Ag2Pt(131) surface [Cmcm] | r2SCAN+rVV10 | work function: 4.97 eV
SrSiAs2(211) surface [I-42d] | r2SCAN+rVV10 | surface energy: 0.83 J/m²
Pt7Te [Fm-3m] | r2SCAN+rVV10 | shear modulus: 25 GPa | Young's modulus: 74 GPa
Ba5Sc2NbO9Br2 [P4mm] | DFT (r2SCAN) (remark: the magnetic order is undecided) | net magnetic moment: 0.04 μB per atom
rock-salt LaSb [Fm-3m] | DFT (r2SCAN) | bulk modulus: 55 GPa [observed: bulk modulus = 71.5 GPa (powder, high-pressure X-ray diffraction)]
Ba3Hg(PF6)8 [Amm2] | DFT (r2SCAN) | density: 3.24 g/cm³ | energy above competing phases: 13 meV/atom | cohesive energy: 4.24 eV/atom
PtHf2ScGeSi [Cmcm] | DFT (r2SCAN) | bulk modulus: 142 GPa
Zn3CaAs3 [P6_3mc] | DFT (r2SCAN) | formation energy: -0.55 eV per atom